First-principles data

* cubic Co7Cu in Fm-3m, cubic: GGA-PBEsol incompressibility 234 GPa
* Mn5NiCu4 in P3m1: SevenNet-0 (machine-learned potential) (remark: not the ground state) incompressibility 165 GPa
* monoclinic CuGeS3 in P21/m, monoclinic: vdW-DF-C09 density of states N(E) averaged over approximately EF ± 0.2 eV 0.276 states/eV per atom
* orthorhombic ordered GeSe0.5Te0.5 in Pmn21, orthorhombic: mTASK CBM effective mass 0.31 m_0
* InAlPAs in Pmm2: MACE-MPA-0 (machine-learned potential) atomic volume 25 Å^3/atom
* cubic Hf4BO3 in Pm-3m, cubic: LDA (VWN) density of states N(E) averaged over approximately EF ± 0.2 eV 0.436 states/eV per atom
* tetragonal LiLuO2 in I41/amd, tetragonal, +1.5% biaxial strain parallel to (110): LDA CBM effective mass 0.42 m_0
* tetragonal GaCu2Ag in P4/mmm, tetragonal: HSE06 (remark: without LO-TO splitting) highest-frequency Γ mode without LO–TO splitting 198 cm⁻¹
* orthorhombic ordered Ta0.5Nb0.5W in Pmmm, orthorhombic, +3% biaxial strain parallel to (001): GGA-PBEsol density of states N(E) averaged over approximately EF ± 0.2 eV 0.673 states/eV per atom, average Fermi velocity 6.755 10⁵ m/s, strain energy per atom 27.11 meV per atom, mean in-plane normal stress in the tension-positive convention 9.157 GPa
* tetragonal MnFe9CoPt in I4/mmm, tetragonal, I4/mmm atomic arrangement with 100% mixed pairs: BEEF-vdW (remark: doubtful: it includes the strain energy of another functional's geometry) formation enthalpy 0.0 eV atom⁻¹
* triclinic CoIrSb2O8 in P-1, triclinic, -0.75% biaxial strain parallel to (010): LDA density of states N(E) averaged over approximately EF ± 0.4 eV 0.487 states/eV per atom
* orthorhombic Ni2Ru7 in Immm, orthorhombic: PET-OMat-S (machine-learned potential) incompressibility 268 GPa
* rhombohedral Co4NiPd3 in R-3m, rhombohedral: r²SCAN atomic volume 13 Å^3/atom
* orthorhombic TiFe6Ge6 in Immm, orthorhombic: MACE-MPA-0 (machine-learned potential) atomic volume 13 Å^3/atom [experiment: TiFe6Ge6 (P6/mmm): volume = 13.37 Å³/atom (diffraction)]
* ClBr in P21/c: r2SCAN+D3(BJ) mean first-shell distance at the Br site 2.170 Å
* monoclinic Cd4Sn2S3Se3 in Cm, monoclinic: BLYP density of states N(E) averaged over approximately EF ± 0.4 eV 0.134 states/eV per atom
* U2NiHgSn2 in P-6m2: AM05 density of states N(E) averaged over approximately EF ± 0.2 eV 1.604 states/eV per atom, electron spin polarization in an energy window around EF 33.10 %, largest atomic spin magnetic moment 2.108 Bohr magnetons
* RaSr2PdO5 in Immm, +1.6% uniaxial strain along [010]: GGA-PBEsol atomic volume 15 Å^3/atom
* cubic CoRu2Sb in Fm-3m, cubic, +3% biaxial strain parallel to (111): SevenNet-l3i5 (machine-learned potential) atomic volume 15 Å^3/atom
* tetragonal ScRhSnAl4 in P4/mmm, tetragonal: HSE06 density of states N(E) averaged over approximately EF ± 0.2 eV 0.251 states/eV per atom, G_VRH 53.19 GPa, Young's modulus (Voigt–Reuss–Hill average) 136.4 GPa, second-order elastic constant C11 213.6 GPa, second-order elastic constant C12 45.12 GPa, second-order elastic constant C13 54.41 GPa
* orthorhombic AuCu5 in Pmmn, orthorhombic, +1.5% uniaxial strain parallel to [001]: EAM (force field) strain energy per atom 1.149 meV per atom, longitudinal stress in uniaxial tension (+) or compression (−) 1.868 GPa
* cubic copper manganite in Fd-3m, cubic, spin arrangement: tetrahedral: GGA-PBEsol density of states N(E) averaged over approximately EF ± 0.4 eV 0.658 states/eV per atom, largest atomic spin magnetic moment 2.423 Bohr magnetons, E − E(FM start) 99.07 meV per Mn atom
* rhombohedral Ga2B2N3As in R3m, rhombohedral: r²SCAN atomic volume 11 Å^3/atom
* HfCoSi in Pnma, -1.2% biaxial strain in the (001) plane: GGA-PBEsol calculated bandgap energy 0.0 eV
* MnPb4 in Fmmm, on the lattice of MnSn4: PBEsol+SOC net magnetization 0.0 μB/atom
* LiTiRhPb in F-43m, on the lattice of LiZrRhPb: HSE06 calculated Eg^dir 1.842 eV, G_VRH 32.49 GPa, Young's modulus (Voigt–Reuss–Hill average) 86.98 GPa, second-order elastic constant C11 125.8 GPa, second-order elastic constant C12 71.90 GPa, second-order elastic constant C44 36.80 GPa
* Ba5Hf4O13 in I4/mmm, +2% uniaxial strain along [001]: LAK calculated bandgap energy 4.2 eV
* ScPd2Cd in Fm-3m: r²SCAN incompressibility 127 GPa
* orthorhombic Cu3AsS3Se in Amm2, orthorhombic: r2SCAN-L (remark: doubtful: it includes the strain energy of another functional's geometry) relative energy vs. Cm ordering 1.442 meV per atom
* orthorhombic LaMn2Si2N in Cmmm, orthorhombic, -1% uniaxial strain parallel to [100]: PBEsol+DMFT largest paramagnetic-state d-shell local moment at long times 1.937 Bohr magnetons, max. d-shell μ_inst 2.566 Bohr magnetons
* 1T-NbS2 in P-3m1, +1% uniaxial strain along [11-20]: rev-vdW-DF2 atomic volume 19 Å^3/atom
* monoclinic C10H4Cl4N2O2 in C2/c, monoclinic: HSE06+D3(BJ) calculated Eg^dir 3.756 eV